{"compound": "CaCd2As2", "space_group": "P-3m1", "method": "LAK", "remark": "doubtful: the result may have an error that comes from the set-up or the analysis; without LO-TO splitting", "highest-frequency Γ mode without LO–TO splitting [cm^-1]": 175}
{"compound": "ZrTaCu2", "space_group": "#51", "method": "EAM (force field)", "remark": "doubtful: it relaxed to a cell whose proportions differ from the given one's by over 8%; without LO-TO splitting", "highest-frequency Γ mode without LO–TO splitting [cm^-1]": 271}
{"compound": "SrTiO3", "space_group": "#160", "system": "+0.75% biaxial strain parallel to (11-20)", "experiment": "unstrained SrTiO3 (cubic perovskite, Pm-3m): highest zone-centre phonon = 546 cm⁻¹ (earlier experimental reports)", "method": "PBE", "remark": "without LO-TO splitting", "highest-frequency Γ mode without LO–TO splitting [cm^-1]": 546}
{"compound": "Bi2Se3", "system": "atomically thin sheet, +2% in-plane biaxial strain", "method": "PBE", "remark": "without LO-TO splitting", "highest-frequency Γ mode without LO–TO splitting [cm^-1]": 166}
{"compound": "Mg2ZnO3", "space_group": "#164", "method": "r²SCAN", "remark": "without LO-TO splitting", "highest-frequency Γ mode without LO–TO splitting [cm^-1]": 618}
{"compound": "ordered Sn0.5Ge0.5Bi2Se4", "space_group": "#12", "method": "LDA", "remark": "without LO-TO splitting", "highest-frequency Γ mode without LO–TO splitting [cm^-1]": 181}
{"compound": "rock-salt TiN", "space_group": "Fm-3m", "method": "PBEsol", "remark": "without LO-TO splitting", "highest-frequency Γ mode without LO–TO splitting [cm^-1]": 537}
{"compound": "ZrPtS4", "space_group": "#13", "method": "PBE+D3(BJ)", "remark": "without LO-TO splitting", "highest-frequency Γ mode without LO–TO splitting [cm^-1]": 340}
{"compound": "wurtzite InAs", "space_group": "P63mc", "system": "+1% biaxial strain in the (0001) plane", "experiment": "InAs (P63mc): highest zone-centre phonon = 217.2 cm⁻¹ (nanostructure, 78 K, Raman scattering)", "method": "GFN1-xTB (tight binding)", "remark": "without LO-TO splitting", "highest-frequency Γ mode without LO–TO splitting [cm^-1]": 228}
{"compound": "TiNiSi2", "space_group": "#123", "system": "-3% biaxial strain parallel to (001)", "method": "PET-OMat-S (machine-learned potential)", "remark": "without LO-TO splitting", "highest-frequency Γ mode without LO–TO splitting [cm^-1]": 394}
{"compound": "ScBi2AlO6", "space_group": "R3", "method": "SevenNet-l3i5 (machine-learned potential)", "remark": "without LO-TO splitting", "highest-frequency Γ mode without LO–TO splitting [cm^-1]": 670}
{"compound": "half-Heusler YPtSb", "system": "(001) in-plane biaxial strain of +2%, no out-of-plane cell relaxation", "method": "r²SCAN+SOC", "remark": "without LO-TO splitting", "highest-frequency Γ mode without LO–TO splitting [cm^-1]": 176}